iodine dioxide (IO$_2$) in C2, monoclinic by r²SCAN+rVV10 → total magnetic moment per atom 0.00 μB per atom
KMnP in P4/nmm, tetragonal by r²SCAN+rVV10 → calculated density 3.11 g/cm3, decomposition energy ΔE$_d$ (compound minus competing phases) -182 meV/atom, cohesive energy per atom 3.34 eV/atom
HfTaMo$_2$ in Fm$\bar{3}$m, cubic by DFT (PBE) → formation enthalpy -0.07 eV/atom
Mg$_3$Ir$_5$B$_2$ in P4/mbm, tetragonal by DFT (PBE) → total magnetic moment per atom 0.00 μB per atom
(P$_4$NH$_3$S$_4$)(NH$_3$) in P1, triclinic by r²SCAN+D4 → formation enthalpy -0.24 eV/atom
lanthanum ditelluride (LaTe$_2$) in P4/nmm, tetragonal by r2SCAN meta-GGA → V/N 32.3 Å^3/atom; vs measured: volume 31.74 Å³/atom (diffraction)
polar orthorhombic zirconium dioxide by r2SCAN meta-GGA → formation enthalpy -3.73 eV/atom; vs measured: ZrO2 (phase not stated): formation enthalpy -1100.6 kJ/mol (298 K)
strontium bromide (SrBr$_2$) in I4$_1$/amd, tetragonal by HSE06 hybrid DFT → computed direct band gap 6.07 eV